Computed values

According to r2SCAN, ZnCd5Te6 in P31m (+2% biaxial strain in the (0001) plane) has a unit-cell edge length a of 8.083 angstrom, a c of 7.408 angstrom, a volumetric mass density of 5.518 g/cm³, an average nearest-neighbor distance of 2.781 angstrom, a distance from tellurium to the closest atom in its first coordination shell of 2.667 angstrom and a longest Te–neighbour distance in the first coordination sphere of 2.889 angstrom. According to PBEsol, Sc2GaAlO6 in Cm has an electron effective mass of 0.57 m_e. At the rigid-ion Morse (force field) level, anatase-type SnO2 (-1.2% biaxial strain parallel to (001)) shows a cell volume per atom of 13.1 Å3/atom. Experiment gives unstrained SnO2 (P42/mnm) a volume of 11.92 Å³/atom (diffraction). According to PBEsol, SrGeN2 in P4/nmm (remark: doubtful) has an average DOS within approximately ±0.2 eV of the Fermi level of 0.168 states/eV per atom. According to PET-MAD-S 1.6 (machine-learned potential), CuIn intermetallic in Pm-3m has a relative total energy (P3m1 phase taken as zero) of -72.77 meV/atom. At the HSE06 level, a sheet of WSe2 shows an electron affinity (EA) of 3.29 eV. At the LDA level, hexagonal close-packed Re (+1.5% biaxial strain parallel to (0001)) shows a cell volume per atom of 14.6 Å3/atom. When unstrained Re (P63/mmc) is measured, the volume is 14.71 Å³/atom (diffraction). At the optB88-vdW level, WReS3Se in P3m1 shows a cell volume per atom of 18.8 Å3/atom.